cubic perovskite BaMoO3 (Pm-3m): theory against experiment

Lattice constant a: calculated: DFT-PBEsol 4.011 Å; DFT-PBE 4.065 Å; DFT (r2SCAN) 4.039 Å | expt.: 4.04 Å (perovskite type); 4.04 Å (cubic perovskite); 4.041 Å (cubic perovskite, 300 K, powder XRD)
Shear modulus: calculated: DFT-PBEsol 97.43 GPa; SevenNet-0 (machine-learned potential) 24.78 GPa; SevenNet-l3i5 (machine-learned potential) 30.6 GPa; DFT-PBE 88.54 GPa; hybrid DFT (HSE06) 107.2 GPa; PBEsol+U 96.13 GPa; DFT (r2SCAN) 96 GPa; WC 101.4 GPa; HSE12 109.1 GPa; r2SCAN+rVV10 99 GPa; PET-OMat-S (machine-learned potential) 57.58 GPa; PET-MAD-S 1.6 (machine-learned potential) 89.77 GPa; CHGNet 0.3.0 (machine-learned potential) 21.38 GPa; DFT (LDA) 114.2 GPa | expt.: 94 GPa (cubic perovskite)
Formation energy: calculated: SCAN -2.682 eV/atom; TM -2.529 eV/atom; rMS-RPBEl -2.206 eV/atom; MS2 -2.548 eV/atom; RPBE -2.416 eV/atom; WC -2.506 eV/atom; DFT-PBE -2.382 eV/atom; r2SCAN+rVV10 -2.716 eV/atom; DFT-PBEsol -2.516 eV/atom; vdW-DF3-opt2 -2.654 eV/atom; DFT (r2SCAN) -2.642 eV/atom; hybrid DFT (HSE06) -2.34 eV/atom; RPA@r2SCAN -2.567 eV/atom | expt.: -1228 kJ/mol, or -2.546 eV/atom (formation enthalpy, cubic perovskite, powder, 298.15 K, oxygen bomb calorimetry); -1227 kJ/mol, or -2.543 eV per atom (formation enthalpy, give or take 0.031, at 298 K, by bomb calorimetry and emf)
Density: calculated: r2SCAN+rVV10 7.07 g/cm³; vdW-DF3-opt2 7.12 g/cm³; DFT (r2SCAN) 7.01 g/cm³; DFT-PBE 6.954 g/cm³; DFT-PBEsol 7.237 g/cm³ | expt.: 7.079 g/cm³ (perovskite type, X-ray cell volume); 7.08 g/cm³ (cubic perovskite, theoretical density)
Resistivity at 300 K: calculated: DFT-PBEsol 9.08 μΩ cm | expt.: 2000 μΩ cm (300 K)